In the lab, WP (Pnma) shows a volume of 14.39 Å³/atom (diffraction). Within rSCAN, WP [P-6m2] is found to have a mean atomic volume of 14 A^3/atom.
hexagonal Ge$_{2}$Sb$_{2}$Te$_{5}$ was studied in rev-vdW-DF2, where its mean atomic volume equals 30 A^3/atom.
YCrO3 [Pnma] (+1% biaxial strain in the (100) plane) was studied in r2SCAN (remark: not the ground state), where its mean atomic volume equals 11 A^3/atom.
CaCdF$_{4}$ [P4/mmm, No. 123] ((100) plane strained biaxially by -1.6%) was studied in PET-OMAD-S+D3(BJ) (machine-learned potential), where its mean atomic volume equals 13 A^3/atom.
Within PBEsol, Dy$_{2}$IrNi [Fm-3m, No. 225] (uniaxially strained by +1% along [001]) is found to have a mean atomic volume of 19 A^3/atom.
Measurements on Sr2Ta2O7 (Cmc21) find a volume of 13.84 Å³/atom (diffraction). Within PBE, Sr$_{2}$Ta$_{2}$O$_{7}$ [Fd-3m, No. 227] is found to have a mean atomic volume of 14 A^3/atom.
HfTiTaN$_{3}$ [P-3m1, No. 164] ((0001) plane strained biaxially by +0.75%) was studied in LDA, where its mean atomic volume equals 10 A^3/atom.
TaMoN$_{2}$ [P-3m1, No. 164] was studied in PBEsol, where its mean atomic volume equals 10 A^3/atom.